DFT results

At the r2SCAN+rVV10 level, CoPt2IrTe6 (P2/m) shows a cell volume per atom of 23.5 A^3/atom.

At the r2SCAN meta-GGA level, ZrGe$_{2}$N$_{4}$ (P2$_{1}$/m) shows a cell volume per atom of 13.0 A^3/atom.

At the r2SCAN meta-GGA level, Ag3ZnO2 (P31m) shows a cell volume per atom of 14.1 A^3/atom.

At the r2SCAN meta-GGA level, CoFe$_{3}$B$_{3}$ (I$\bar{4}$m2) shows a cell volume per atom of 8.6 A^3/atom.

According to r2SCAN meta-GGA, GaAg$_{3}$SiO$_{5}$ (C222$_{1}$) has a cell volume per atom of 13.6 A^3/atom.

Experiment gives Mn2AlB2 (Cmmm) a volume of 9.35 Å³/atom (diffraction). According to r2SCAN meta-GGA, MAB phase manganese aluminum boride (Cmmm) has a cell volume per atom of 9.6 A^3/atom.

According to r2SCAN meta-GGA, CuSrC (P$\bar{1}$) has a cell volume per atom of 18.5 A^3/atom.

At the r2SCAN+rVV10 level, BiK$_{18}$P$_{5}$ (Cm) shows a cell volume per atom of 35.8 A^3/atom.

According to r2SCAN+rVV10, PtZr$_{2}$Sb$_{4}$ (Pm) has a cell volume per atom of 22.7 A^3/atom.

At the r2SCAN meta-GGA level, Pd$_{14}$CoScTh$_{4}$ (C2/m) shows a cell volume per atom of 17.7 A^3/atom.

At the r2SCANh level, IrNdPbLiO$_{6}$ (P2$_{1}$) shows a cell volume per atom of 12.3 A^3/atom.

In the lab, GdScO3 (Pnma) shows a volume of 12.47 Å³/atom (diffraction). According to r2SCAN meta-GGA, orthorhombic gadolinium scandate has a cell volume per atom of 12.5 A^3/atom.

At the r2SCAN meta-GGA level, Mn$_{2}$Cs$_{3}$Se$_{4}$ (C2/c) shows a cell volume per atom of 35.6 A^3/atom.

According to r2SCAN meta-GGA, Au$_{2}$Cu$_{3}$Ti (P$\bar{6}$2m) has a cell volume per atom of 14.4 A^3/atom.

According to r2SCAN+rVV10, Ge$_{3}$Se$_{4}$ (R$\bar{3}$m) has a cell volume per atom of 22.1 A^3/atom.

At the r2SCAN meta-GGA level, Al$_{3}$FeC$_{3}$ (R3m) shows a cell volume per atom of 11.4 A^3/atom.

At the r2SCAN+rVV10 level, Bi$_{2}$PN (P$\bar{1}$) shows a cell volume per atom of 24.6 A^3/atom.

At the r2SCAN meta-GGA level, Zn$_{3}$PtPdIrCoCr (P4/nmm) shows a cell volume per atom of 13.7 A^3/atom.

As measured, Y2O3 (Ia-3) has a volume of 14.81 Å³/atom (diffraction). According to r2SCAN meta-GGA, Gd2S3-type yttrium oxide (Pnma) has a cell volume per atom of 12.8 A^3/atom.

According to r2SCAN+rVV10, niobium triselenide (P2$_{1}$/m) (no spin) has a cell volume per atom of 22.4 A^3/atom.

Experiment gives In2Se3 (R3m) a volume of 27.25 Å³/atom (diffraction). At the r2SCAN+rVV10 level, indium(III) selenide (R3m) (no spin) shows a cell volume per atom of 27.3 A^3/atom.

According to r2SCAN meta-GGA, Ga$_{2}$Hf$_{2}$N (P1) has a cell volume per atom of 15.1 A^3/atom.

At the r2SCAN meta-GGA level, NbBiSrO$_{5}$ (Pnma) shows a cell volume per atom of 16.1 A^3/atom.

At the HSE06 hybrid DFT level, RbK7SrMgW4ReO20(AsO4) (P1) (no spin) shows a cell volume per atom of 19.5 A^3/atom.